With DFT-PBEsol, we obtain for fluorite-type Al2Cu a V/N of 15.7 Å3/atom. As measured, Al2Cu (I4/mcm) has a volume of 14.96 Å³/atom (diffraction).

Calculations on monoclinic LuAlTa2O8 (lutetium aluminum tantalum oxide) in #3 with r2SCAN0 yield a calculated lowest direct bandgap of 6.644 eV.